Ba2BO3Br (P-3m1): calculated and measured properties

Lattice constant c: calculated: HSE 11.14 Å; r²SCAN 11.06 Å | experiment: 11.019 Å
Lattice constant a: calculated: r²SCAN 5.529 Å; HSE 5.517 Å | experiment: 5.516 Å